Computed values

| compound | symmetry | case | theory | remark | result | experimental value |
|---|---|---|---|---|---|---|
| zinc metasilicate | Ibam, No. 72 | +1% uniaxial deformation along [010] | GGA-PBEsol | - | mean electron effective mass 0.46 m_e | - |
| Ca2BiTaO6 | Pmm2 | - | GGA-PBE | - | mean electron effective mass 2.27 m_e | - |
| InMg | Pm-3m, No. 221 | - | WC | - | density of states within about 0.4 eV of the Fermi level 0.376 states/eV per atom | - |
| GeN2OSi | Cm, No. 8 | - | GGA-PBEsol | - | lowest optical phonon at the zone centre (negative if imaginary) 209.4 cm⁻¹; mean electronic relative permittivity 3.721; long-wavelength refractive index (mean over directions) 1.929 | - |
| AgBiCs2F6 | Fm-3m, No. 225 | - | DFT-LDA | without LO-TO splitting | highest zone-center phonon frequency 469 cm-1 | - |
| FeMnSSe | - | two-dimensional (2D) nanosheet | HSEsol | doubtful | net magnetic moment 0.25 μB/atom | - |
| molybdenum disulfide | - | two-dimensional (2D) nanosheet, uniaxial strain of -1% parallel to the shortest primitive vector | GGA-PBE | - | energy relative to the unstrained cell 1.179 meV/atom; uniaxial stress, positive in tension -1.295 N/m | - |
| Pb3SnTi2O9 | Pmm2 | - | GGA-PBEsol | - | volume 13.0 Å³/atom | - |
| BiO6Pb2Ta | P4/mmm, No. 123 | - | SCAN | doubtful: it includes the strain energy of another functional's geometry | formation energy -1.61 eV/atom | - |
| O5TaV | Pm, No. 6 | - | DFT-LDA | - | volume 11.9 Å³/atom | O5TaV (Pnma): volume 16.19 Å³/atom (diffraction) |
| AlGa2P3 | P3m1, No. 156 | -2% uniaxial deformation along [0001] | GW (G₀W₀@PBE) | - | calculated smallest direct gap 2.490 eV | - |
| CuMn2AsSe4 | Cm | +2% biaxial strain in the (001) plane, other dimensions held | GGA-PBEsol | - | calculated smallest direct gap 0.323 eV | - |
| KNiHf2F11 | C2/m | - | PBE+U | - | largest spin moment on one atom 1.860 μB | - |
| F14MnV3 | C2/m, No. 12 | - | PBE+U | - | net magnetic moment 0.22 μB/atom | - |
| NiSi4TiZr2 | Pm, No. 6 | (100) biaxial strain, ε = -3% | GGA-PBE | - | density of states within about 0.2 eV of the Fermi level 0.528 states/eV per atom; energy relative to the unstrained cell 20.40 meV/atom; mean in-plane stress, positive in tension -7.276 GPa | - |
| Cu2GaO4Sc | P-3m1, No. 164 | - | GGA-PBE | - | static dielectric constant 12.3 | - |
| Ge5PbSn2 | P3m1, No. 156 | - | MACE-MPA-0 (machine-learned potential) | - | formation energy 0.13 eV/atom | - |
| Nb2O8TaV | P2/m, No. 10 | -1.5% biaxial strain parallel to (100), zero out-of-plane strain | GGA-PBEsol | - | net magnetic moment 0.19 μB/atom | - |
| boron suboxide | R-3m, No. 166 | -4.5% uniaxial deformation along [0001] | MACE-MPA-0 (machine-learned potential) | - | energy relative to the unstrained cell 20.69 meV/atom; uniaxial stress, positive in tension -20.46 GPa | - |
| Ba3Nb2O9Sr | P63/mmc, No. 194 | uniaxial ε_[1-100] = +1.5%, ε_⊥ = 0 | GGA-PBEsol | - | hole mass (harmonic mean over directions) 2.323 m_e; energy relative to the unstrained cell 1.531 meV/atom; uniaxial stress, positive in tension 2.261 GPa | - |
| K6InAuS4 | R-3 | - | GGA-PBEsol | - | mean electron effective mass 1.51 m_e | - |
| B2 YRh | Pm-3m | -0.75% uniaxial strain along [001] | r²SCAN | - | density of states within about 0.2 eV of the Fermi level 0.481 states/eV per atom | - |
| Bi2FeO6Ru | R3, No. 146 | - | MACE-MPA-0 (machine-learned potential) | - | elastic constant C44 45.48 GPa | - |
| MoTe4W | - | two-dimensional (2D) nanosheet | GGA-PBEsol | - | lattice constant a 3.505 Å; lattice constant b 6.071 Å; mean distance to the nearest neighbour 2.714 Å; height between the outermost atoms 3.624 Å; shortest distance from W to its first shell of neighbours 2.717 Å; longest distance from W to its first shell of neighbours 2.719 Å | - |
| Hf2NbO8V | I-4, No. 82 | lattice parameters set to AlHf2NbO8 values | GGA-PBEsol | - | net magnetic moment 0.17 μB/atom | - |
| CoIMnP | P3m1, No. 156 | - | PET-OMat-S (machine-learned potential) | - | shear modulus (Hill average) 14.52 GPa; Young's modulus (Hill average) 38.57 GPa; elastic constant C11 80.33 GPa; elastic constant C12 20.20 GPa; elastic constant C13 17.55 GPa; elastic constant C33 66.45 GPa | - |
| F12LiNaSb2 | R-3m, No. 166 | - | r²SCAN | - | calculated band gap 5.58 eV | - |
| HfTi2N3 | P-3m1 | +1.6% biaxial strain in the (11-20) plane, other dimensions held | MACE-MPA-0 (machine-learned potential) | - | energy relative to the unstrained cell 9.504 meV/atom; mean in-plane stress, positive in tension 8.909 GPa | - |
| CMgSeSi | R3m, No. 160 | - | MACE-MPA-0 (machine-learned potential) | - | volume 18.8 Å³/atom | - |
| NiPdSn2 | P-3m1, No. 164 | - | SevenNet-0 (machine-learned potential) | - | formation energy -0.40 eV/atom | - |
| BiO6PbSrTa | Amm2, No. 38 | ordered Amm2 structure with 0% unlike-atom pairs | GGA-PBE | doubtful: it includes the strain energy of another functional's geometry | formation energy -2.05 eV/atom | - |
| GeBiSbTe4 | R3m | +1% biaxial strain in the (0001) plane | GGA-PBEsol | - | lattice constant a 4.312 Å; lattice constant c 39.19 Å; density 7.214 g/cm³; mean distance to the nearest neighbour 3.001 Å; shortest distance from Te to its first shell of neighbours 2.892 Å; longest distance from Te to its first shell of neighbours 3.376 Å | - |